First-principles data

r2SCAN gives orthorhombic Y<sub>6</sub>Mg<sub>5</sub>Sn (Cmmm, no. 65) a shear modulus of 29.3 GPa, a Young's modulus of 73.2 GPa, a Poisson ratio of 0.25, a density of 3.94 g/cm³, a hydrostatic bulk modulus of 48.5 GPa and a universal anisotropy index of 2.5. r2SCAN gives hexagonal Y<sub>3</sub>PdCu<sub>2</sub>Al<sub>3</sub> (P-62m, no. 189) a shear modulus of 29.1 GPa, a Young's modulus of 78.9 GPa, a Poisson ratio of 0.35, a density of 5.52 g/cm³, a hydrostatic bulk modulus of 90.1 GPa and a universal anisotropy index of 4.7. r2SCAN gives wolframite indium orthotantalate (P2/c, no. 13) a shear modulus of 76.1 GPa, a Young's modulus of 202 GPa, a Poisson ratio of 0.32, a density of 8.23 g/cm³, a hydrostatic bulk modulus of 189 GPa and a universal anisotropy index of 0.32. As measured, it has a bulk modulus of 179 GPa (powder, X-ray diffraction under pressure). r²SCAN+rVV10 predicts that Ca2La2Sb2N (I4/mmm) has a shear modulus of 38.4 GPa, a Young's modulus of 96.0 GPa, a Poisson ratio of 0.25, a density of 5.43 g/cm³, a hydrostatic bulk modulus of 64.3 GPa and a universal anisotropy index of 0.67. r2SCAN predicts that hexagonal HfPtAl (P-62c, no. 190) has a shear modulus of 63.8 GPa, a Young's modulus of 171 GPa, a Poisson ratio of 0.34, a density of 12.8 g/cm³, a hydrostatic bulk modulus of 175 GPa and a universal anisotropy index of 2.7. r²SCAN+rVV10 predicts that monoclinic C<sub>3</sub>H<sub>7</sub>N<sub>3</sub>O<sub>5</sub> (C2/c, no. 15) has a shear modulus of 11.8 GPa, a Young's modulus of 30.7 GPa, a Poisson ratio of 0.30, a density of 1.81 g/cm³, a hydrostatic bulk modulus of 19.2 GPa and a universal anisotropy index of 11. r2SCAN predicts that tetragonal Cu<sub>2</sub>MnZrS<sub>4</sub> (I-42m, no. 121) has a shear modulus of 16.8 GPa, a Young's modulus of 46.8 GPa, a Poisson ratio of 0.39, a density of 4.10 g/cm³, a hydrostatic bulk modulus of 73.6 GPa and a universal anisotropy index of 0.66. r2SCAN gives tetragonal Ag<sub>2</sub>Sn<sub>2</sub>Bi (P4/mbm, no. 127) a shear modulus of 5.2 GPa, a Young's modulus of 15.1 GPa, a Poisson ratio of 0.46, a density of 9.16 g/cm³, a hydrostatic bulk modulus of 62.2 GPa and a universal anisotropy index of 9.1.